Calculated properties

* KMgBi [P4/nmm]: revTPSS volume per atom 34.1 Å³ per atom
* monoclinic CoPdNi2Ge4 [Pm, No. 6]: r²SCAN density of states N(E) averaged over approximately E_F ± 0.2 eV 0.295 states/eV per atom
* monoclinic Nb3WNi4Si4 [Pm, No. 6], biaxially strained by -2.4% in the (001) plane, cell otherwise fixed: PBEsol density of states N(E) averaged over approximately E_F ± 0.4 eV 0.556 states/eV per atom, strain energy per atom 27.65 meV atom⁻¹, average of the two in-plane principal stresses (tension taken as positive) -14.56 GPa
* cubic Mg3Ru2 [P4132, No. 213]: PBE calculated band gap 0.00 eV
* rhombohedral MgGeN2 [R3m, No. 160], P = 10 GPa: PBE (remark: without LO-TO splitting) highest phonon wavenumber at q = 0 (without LO–TO splitting) 841 cm-1
* TlAlSb2 [P-4m2], +4.5% shear strain between [100] and [001]: PBE0 (remark: doubtful: the k-mesh, or the interpolation on it, may be too coarse) calculated E_g^dir 0.905 eV
* face-centered cubic Au: PW91 elastic constant C44 38.89 GPa [expt.: C44 42 GPa (fcc, 298 K)]
* orthorhombic Ta2O5 [Pmmn, No. 59], +1.5% uniaxial deformation along [010], cell otherwise fixed: PBE harmonic mean of the directional hole effective masses 2.298 m_0, strain energy per atom 3.059 meV atom⁻¹, uniaxial stress (+ tensile, − compressive) 4.941 GPa
* monoclinic ordered Ge0.5Si0.5O2 [P21, No. 4], P = 12 GPa: PBE harmonic mean of the directional hole effective masses 1.583 m_0
* Ba3Hf2SnO9 [P4/mmm]: PBEsol volume per atom 14.2 Å³ per atom
* delafossite LaCuO2: PBE lattice parameter a 3.866 angstrom, unit-cell edge length c 17.03 angstrom, density 5.298 g/cm^3, average nearest-neighbor distance ⟨d_NN⟩ 1.975 angstrom, minimum first-shell distance around O 1.815 angstrom, distance from O to its farthest first-shell neighbor 1.815 angstrom [expt.: a = 3.833, c = 17.092 Å (delafossite)]
* tetragonal Mg2SnSiAs4 [I-4, No. 82], biaxially strained by -3% in the (110) plane, cell otherwise fixed: mBJ calculated E_g^dir 1.933 eV
* hexagonal ZnSnN2 [P-6m2, No. 187]: r²SCAN+D3(BJ) (remark: doubtful) density of states N(E) averaged over approximately E_F ± 0.2 eV 0.230 states/eV per atom
* rhombohedral PbGeSSe [R3m, No. 160]: vdW-DF-cx Voigt–Reuss–Hill shear modulus 34.50 GPa, Young's modulus (Voigt–Reuss–Hill average) 86.25 GPa, elastic constant C11 102.9 GPa, elastic constant C12 26.81 GPa, elastic constant C13 43.36 GPa
* orthorhombic GaTa [Cmmm, No. 65]: PBE volume per atom 16.8 Å³ per atom
* orthorhombic CuGaSiO4 [I212121, No. 24], P = 3 GPa: B3LYP calculated E_g^dir 2.531 eV
* TaS2, free-standing 2D crystal: MS2 density of states N(E) averaged over approximately E_F ± 0.2 eV 0.743 states/eV per atom
* hexagonal Ta2CrN3 [P-6, No. 174]: PET-OMat-S (machine-learned potential) bulk modulus B_0 275 GPa
* orthorhombic CoNi3Si8 [Pmmm, No. 47], under +3.38% shear between [001] and [100]: PBE density of states N(E) averaged over approximately E_F ± 0.4 eV 0.182 states/eV per atom
* CuMnO2 [P-1]: PBEsol lattice parameter a 2.845 angstrom, b-axis lattice constant 3.083 angstrom, unit-cell edge length c 5.871 angstrom, density 5.595 g/cm^3, average nearest-neighbor distance ⟨d_NN⟩ 1.844 angstrom, minimum first-shell distance around O 1.824 angstrom [expt.: a = 2.88 Å (2 K, neutron powder diffraction, on the paper's own axes); CuMnO2 (crednerite, C2/m): density 5.46 g/cm³ (calculated from X-ray cell)]
* AgHg2InSe4 [Cm]: LDA (remark: doubtful: it includes the strain energy of another functional's geometry) heat of formation -0.22 eV per atom
* bcc Fe, +4.5% biaxial strain parallel to (111): PET-OMat-S (machine-learned potential) strain energy per atom 41.01 meV atom⁻¹, average of the two in-plane principal stresses (tension taken as positive) 12.71 GPa
* CdSnO2 [Pm]: PBE+D3(BJ) volume per atom 17.1 Å³ per atom
* PtCrO2 [C2/m], -3% uniaxial strain along [001]: PBE total magnetic moment per atom 0.00 μB per atom